Computed values

| compound | space group | system | theory | remark | result | observed |
|---|---|---|---|---|---|---|
| CdMgSe3Zn | P1 | - | r2SCAN | - | D_calc 4.704 g/cc; average nearest-neighbor distance 2.508 Å; unit-cell parameter a 7.220 Å; b lattice parameter 7.234 Å; cell length c 7.250 Å; average bond length from Mg to its 4 closest atoms 2.570 Å | - |
| B20 RuSi | - | ε_biax = +1.5% in the (001) plane | PBEsol | - | volume per atom 13.1 A^3/atom | - |
| Zr6NiGa2 | P-62m | - | PET-MAD-S 1.6 (machine-learned potential) | - | lowest optical phonon frequency at Γ (imaginary shown as negative) 100.6 1/cm | - |
| MnRuNiAl | F-43m | +1.5% uniaxial strain along [001] | SCAN+rVV10 | - | volume per atom 12.5 A^3/atom | - |
| InLaMgSc | F-43m | - | PET-OMAD-S (machine-learned potential) | - | K_0 50 GPa | - |
| BeS | P42/mnm | ε_biax = +3% in the (001) plane | LDA | - | theoretical band gap 3.23 eV | unstrained BeS (F-43m): band gap 5.5 eV |
| Mg2Pd2Sc | P-3m1 | - | HSE06 | - | theoretical band gap 0.00 eV | - |
| HgSe2Zn | I-42d | - | SCAN+rVV10 | - | hole conductivity effective mass (directional harmonic mean) 0.117 m_e | - |
| F6OsPb | R-3 | - | PBEsol | doubtful | largest on-site spin moment 1.145 μ_B | - |
| WC-type HfS | - | ε_biax = +1.2% in the (11-20) plane | r2SCAN | - | density of electronic states g(E) within roughly 0.2 eV on either side of the Fermi level 0.061 states/eV per atom; energy difference ΔE with respect to the unstrained lattice 4.517 meV/atom; mean in-plane stress (negative in compression) 3.538 GPa | - |
| Sn2Se | Cmcm | at 2 GPa | r²SCAN+rVV10 | - | density of electronic states g(E) within roughly 0.2 eV on either side of the Fermi level 0.053 states/eV per atom | - |
| FeIr3 | P4/mmm | +0.75% biaxial strain in the (001) plane | PBEsol+DMFT | - | largest paramagnetic-state d-shell local moment at long times 0.857 μ_B; largest equal-time local magnetic moment of any d shell 2.060 μ_B; quasiparticle mass renormalisation 1.430 | - |
| CaS4Sr3 | P4/mmm | - | PBEsol | without LO-TO splitting | top zone-centre optical mode 278 1/cm | - |
| HgNi4Sb | C2/m | - | LDA | - | formation energy 0.02 eV atom⁻¹ | - |
| AlMoN2Ti2 | Imm2 | at p = 16 GPa | HISS | - | theoretical band gap 0.00 eV | - |
| AsB4P2Sb | Amm2 | - | PET-OMAD-S+D3(BJ) (machine-learned potential) | without LO-TO splitting | top zone-centre optical mode 757 1/cm | - |
| CaCuSb | P63/mmc | - | PET-OMat-S (machine-learned potential) | - | lowest optical phonon frequency at Γ (imaginary shown as negative) 28.92 1/cm | - |
| CaCo2Si2 | I4/mmm | +2.4% biaxial strain in the (001) plane | r2SCAN | - | unit-cell parameter a 3.959 Å; cell length c 9.709 Å; D_calc 4.674 g/cc; average nearest-neighbor distance 2.438 Å; shortest bond length from Si to its first coordination sphere 2.275 Å; largest Si–ligand distance in the first coordination shell 2.275 Å | unstrained CaCo2Si2 (I4/mmm): a = 3.916, c = 9.918 Å (X-ray diffraction) |
| CGe2Si5 | I-42m | +2.25% [110]/[001] shear strain | HSE06 | - | theoretical smallest valence-to-conduction band gap at the same k-point 0.816 eV; energy difference ΔE with respect to the unstrained lattice 2.725 meV/atom; shearing stress 2.202 GPa | - |
| Ta3MoZn2C2 | P3m1 | - | MACE-MPA-0 (machine-learned potential) | - | K_0 184 GPa | - |
| Ba3Se5Si | I4/mcm | - | r²SCAN+D3(BJ) | - | static dielectric constant ε_0 15.1 | - |
| BCaPt3 | P4mm | - | SevenNet-l3i5 (machine-learned potential) | - | VRH shear modulus G 23.44 GPa; Hill Young's modulus E_H 66.98 GPa; elastic constant C11 230.9 GPa; elastic constant C12 123.3 GPa; elastic constant C13 121.9 GPa; elastic constant C33 209.0 GPa | - |
| CuLuOTe | P4/nmm | - | HISS | - | theoretical band gap 2.32 eV | - |
| L12 MnNi3 | Pm-3m | - | PBEsol | without LO-TO splitting | top zone-centre optical mode 301 1/cm | - |
| Pb2TiF8 | C2/m | - | rVV10 | - | lowest optical phonon frequency at Γ (imaginary shown as negative) 60.96 1/cm | - |
| Cd4MgS4Se | R3m | - | HSE06 | - | theoretical smallest valence-to-conduction band gap at the same k-point 1.845 eV | - |
| CdCN2 | R-3m | - | r2SCAN | doubtful: two programs disagree under PBEsol | mean κ_lat (T = 300 K) 7.384 W/(m K); lattice thermal conductivity in the c direction at room temperature 9.656 W/(m K); average κ_L at room temperature (isotopically pure) 7.450 W/(m K) | - |
| LaRh3Ga2 | P6/mmm | - | r2SCAN | - | formation energy -0.87 eV atom⁻¹ | - |
| Mn2PdV3 | P4/mmm | - | r2SCAN | - | volume per atom 12.5 A^3/atom | - |
| Cd2In2O5 | R3m | lattice fixed to that of Zn2In2O5 | rev-vdW-DF2 | - | theoretical band gap 0.41 eV | - |
| AgO2Sr | C2/m | - | MACE-MPA-0 (machine-learned potential) | - | volume per atom 16.1 A^3/atom | - |
| B4HfY | P6/mmm | 1/1 superlattice | SCAN | - | density of electronic states g(E) within roughly 0.4 eV on either side of the Fermi level 0.213 states/eV per atom | - |